| Compound | Symmetry | System | Functional | Remark | Calculated smallest direct gap [eV] | measured |
|---|---|---|---|---|---|---|
| rhombohedral Mg2SnSiO6 | R3 | - | DFT-r2SCAN | - | 4.487 | - |
| trigonal Ge2SbPTe5 | P3m1 | - | rev-vdW-DF2 | doubtful: the gap is so narrow that the bands may be crossed or inverted | 0.187 | - |
| TiNiGe half-Heusler | - | - | GW (G0W0@LDA) | - | 1.914 | - |
| orthorhombic zirconia | Pbcn | - | TASK | - | 5.482 | ZrO2 (monoclinic, P21/c): smallest direct gap = 5.3 eV (electron energy loss spectroscopy) |
| tetragonal CdHgTe2 | P-4m2 | at 2 GPa | DFT-HSE06 | - | 0.736 | - |
| monoclinic Sn3GeO4 | Cm | - | DFT (LDA) | - | 1.544 | - |
| Ga6P5As | P3m1 | +2.25% shear strain between [0001] and [1-100] | PBE0@PBE | - | 2.497 | - |
| hexagonal WMo3S8 | P-6m2 | +0.75% uniaxial strain along [11-20] | DFT (LDA) | - | 1.510 | - |
| Al4P2AsSb | P-42m | - | HSE06@PBE | - | 1.202 | - |
| GaAl5P6 | P3m1 | - | DFT-PBE | - | 2.108 | - |
| Al3As2Sb | P3m1 | - | DFT-r2SCAN | - | 1.046 | - |
| β-Si3N4 | P63/m | - | GLLB-SC | - | 7.447 | Si3N4 (c (cubic), Fd-3m): band gap = 4.8 eV |
| trigonal InAl3N4 | P3m1 | at 5 GPa | PBE0@PBE | - | 3.340 | - |
| zincblende SiGe | - | -1% uniaxial strain along [111] | DFT-HSE06 | - | 2.564 | - |
| monoclinic SnC2O6 | C2 | - | HSE06@PBE | - | 5.198 | - |
| hexagonal cadmium sulfide | - | at 3 GPa | DFT-r2SCAN | - | 1.521 | CdS (P63mc) at ambient pressure: band gap = 2.58 eV (at 1.3 K) |